Calculated properties

With PET-OMAD-S (machine-learned potential), we obtain for YCo2Si2 (I4/mmm) a volume of 14.2 A^3/atom.

With PET-MAD-S 1.6 (machine-learned potential), we obtain for bcc barium a volume of 63.0 A^3/atom. When it is measured, the volume is 63.44 Å³/atom (300 K, diffraction).

Calculations on fluorite-type titanium hydride (-1.5% (001) biaxial strain) with DFT (LDA) yield a volume of 6.9 A^3/atom. When unstrained TiH2 (Fm-3m) is measured, the volume is 7.42 Å³/atom (diffraction).

Calculations on AlB3N4 (P-4m2, tetragonal) (-2.25% (100) biaxial strain) with GFN1-xTB (tight binding) yield a volume of 6.9 A^3/atom.

Calculations on YGaN2 (P-4m2, tetragonal) with DFT-PBE yield a volume of 14.9 A^3/atom.

Calculations on LuRh3B (Pm-3m, cubic) with DFT (LDA) yield a volume of 13.7 A^3/atom. As measured, LuRh3B (Pm-3m) has a volume of 14.16 Å³/atom (diffraction).

With PET-OMAD-S (machine-learned potential), we obtain for HfGeO4 (I41/a) a volume of 10.2 A^3/atom. In the lab, HfGeO4 (I41/a) shows a volume of 10.34 Å³/atom (diffraction).

Calculations on villiaumite (sodium fluoride) (-0.5% (001) biaxial strain) with DFT-PBEsol yield a volume of 12.4 A^3/atom. As measured, unstrained NaF (Fm-3m) has a volume of 12.49 Å³/atom (341 K, diffraction).